Within SevenNet-l3i5 (machine-learned potential), orthorhombic AuCoFePd (space group Pmmm) (applied [001]–[100] shear of +4.5%) is found to have a strain energy Es of 7.936 meV atom⁻¹ and a stress in shear of 4.000 GPa.
InGa2As2Sb (space group I-4m2) was studied in r²SCAN (remark: doubtful: the gap is so narrow that the bands may be crossed or inverted), where its calculated direct band gap equals 0.058 eV.
Within PBEsol+D3(BJ), trigonal Se (space group P3_121) (+3% (0001) biaxial strain) is found to have a V/N of 23.1 Å³/atom. In the lab, unstrained Se (P3221) shows a volume of 27.10 Å³/atom (diffraction).
Within rev-vdW-DF2, trigonal ordered HfSe0.75S1.25 (space group P3m1) (remark: doubtful: it includes the strain energy of another functional's geometry) is found to have an E_form of -1.66 eV atom⁻¹.
Within PBE, monoclinic NbO8TiV2 (space group C2/m) (ε_biax = +1% in the (010) plane, all other strains zero) is found to have a DOS within ~0.4 eV of EF of 0.474 states/eV per atom, a spin polarization near the Fermi level of 91.74 %, a maximum spin magnetic moment on a single atom of 1.101 μ_B, a strain energy Es of 2.803 meV atom⁻¹ and a mean in-plane normal stress in the tension-positive convention of 4.120 GPa.
Within PET-OMat-S (machine-learned potential), trigonal AlB2InN4 (space group P3m1) is found to have an E_form of -0.38 eV atom⁻¹.
Within PBEsol, orthorhombic CoNi2Si6 (space group Immm) is found to have a unit-cell edge length a of 3.791 Å, a b of 5.344 Å, a c lattice constant of 11.37 Å, a D_calc of 4.970 g/cm^3 and a mean NN distance of 2.308 Å.
Within PBE, orthorhombic PtRuS4 (space group Cmmm) is found to have a DOS within ~0.2 eV of EF of 0.940 states/eV per atom.
rhombohedral O6Pb2TiZr (space group R3m) was studied in r2SCAN0, where its calculated direct band gap equals 5.324 eV.
rock-salt OV (space group Fm-3m) (-3% (110) biaxial strain) was studied in AM05, where its total magnetic moment per atom equals 0.00 μ_B/atom.
A nanosheet of Se4VZr (both in-plane lattice constants changed by +1.2%) was studied in revPBE, where its work function φ equals 5.55 eV.
CsCl-type BeNi (ε_biax = +1.6% in the (001) plane, all other strains zero) was studied in PBEsol (remark: without LO-TO splitting), where its highest optical phonon frequency at Γ equals 478 cm-1.
CaTi4O8 (space group R-3m) was studied in PBE (remark: doubtful), where its DOS within ~0.4 eV of EF equals 0.468 states/eV per atom and its spin polarization near the Fermi level equals 21.88 %.
cubic ordered Hf0.75Ti0.25N (space group Pm-3m) was studied in r²SCAN, where its DOS within ~0.2 eV of EF equals 0.360 states/eV per atom.
Within PBE, B2 NbRu is found to have a DOS within ~0.2 eV of EF of 1.468 states/eV per atom and an average electron speed at the Fermi level of 3.349 10⁵ m/s.
orthorhombic CdIn (space group Pmmn) was studied in PBE+D3 (remark: doubtful), where its average electron speed at the Fermi level equals 11.23 10⁵ m/s.
Within SevenNet-l3i5 (machine-learned potential), cubic La2NiS6Ti (space group Fm-3m) (remark: without LO-TO splitting) is found to have a highest optical phonon frequency at Γ of 484 cm-1.
Within WC, cubic AuGeLi2 (space group F-43m) (constrained to the Li2AuSn lattice) is found to have a DOS within ~0.2 eV of EF of 0.287 states/eV per atom and an average electron speed at the Fermi level of 8.830 10⁵ m/s.
Within PBE, cubic NSc (space group Fm-3m) (constrained to the TiN lattice) (remark: without LO-TO splitting) is found to have a highest optical phonon frequency at Γ of 449 cm-1. Measurements on NSc (Fm-3m) find a highest zone-centre phonon of 340.7 cm⁻¹ (film, spectroscopic ellipsometry).
tetragonal Al2Ir (space group P4/mmm) was studied in PBE, where its E_form equals -0.66 eV atom⁻¹.
Within PET-MAD-S 1.6 (machine-learned potential), monoclinic CGeSi10 (space group Cm) (applied [010]–[001] shear of +1.12%) is found to have a softest optical mode frequency at q = 0 (negative if unstable) of 115.2 cm-1.
Within EAM (force field), TiCoAl2 (space group P3m1) (remark: doubtful: it relaxed to a cell whose proportions differ from the given one's by over 8%) is found to have a Voigt–Reuss–Hill shear modulus of 33.55 GPa, an isotropic Young's modulus in the Voigt–Reuss–Hill (VRH) scheme of 89.42 GPa, an elastic stiffness constant C11 of 157.4 GPa, an elastic stiffness constant C12 of 81.16 GPa, an elastic stiffness constant C13 of 51.80 GPa and an elastic stiffness constant C33 of 128.9 GPa.
orthorhombic Ca3Mn2O7 (space group Cmc2_1) (uniaxial strain ∥ [001]: +3%) was studied in PBEsol, where its total magnetic moment per atom equals 0.50 μ_B/atom.
Within GFN1-xTB (tight binding), a nanosheet of MoS4Se2Ti2 (constrained to the W2MoS4Se2 lattice) (remark: doubtful: the gap is so narrow that the bands may be crossed or inverted) is found to have a calculated direct band gap of 0.141 eV.